First-principles data

Crystal; Space group; Case; Theory; Theoretical band gap [eV]; lab value
trigonal Co3Ni5Ge2Si2; No. 156; -; DFT-r2SCAN; 0.00; -
monoclinic CdZnW2O8; No. 3; +0.8% (100) biaxial strain; PBEsol+U; 2.94; -
monoclinic MgCd2ZnTe4; No. 8; shear strain of +1.5% between the [100] and [010] directions; DFT-PBEsol; 1.07; -
trigonal MgCdS2; No. 156; -3% [11-20] uniaxial strain; PBE0@PBE; 3.59; -
CuSbPCl; P3m1; -; PBE+D3(BJ); 0.44; -
hexagonal HfTiN2; No. 187; +2% [1-100] uniaxial strain; PW91; 0.00; -
tetragonal KBiTi2O6; No. 121; -; DFT-PBEsol; 2.11; K0.5Bi0.5TiO3 (alloy, P4mm): optical gap 3.01 eV (ceramic, direct-gap Tauc plot, UV-visible Tauc plot)
Li2GeO3; Cmc21; +0.5% biaxial strain in the (010) plane; DFT-r2SCAN; 4.47; unstrained Li2GeO3 (Cmc21): optical gap 6.0 eV
tetragonal WMoO6; No. 123; ordered P4/mmm structure with 33% unlike-atom pairs; DFT-PBEsol; 0.00; -
monoclinic TaW2Mo; No. 10; -; RPBE; 0.00; -
rhombohedral CaMgGe2Si2; No. 160; -4.5% [1-100] uniaxial strain; DFT-PBEsol; 0.00; -
rutile-type silica; -; -; revPBE; 5.37; optical gap 8.75 eV (single crystal, 290 K, optical absorption threshold)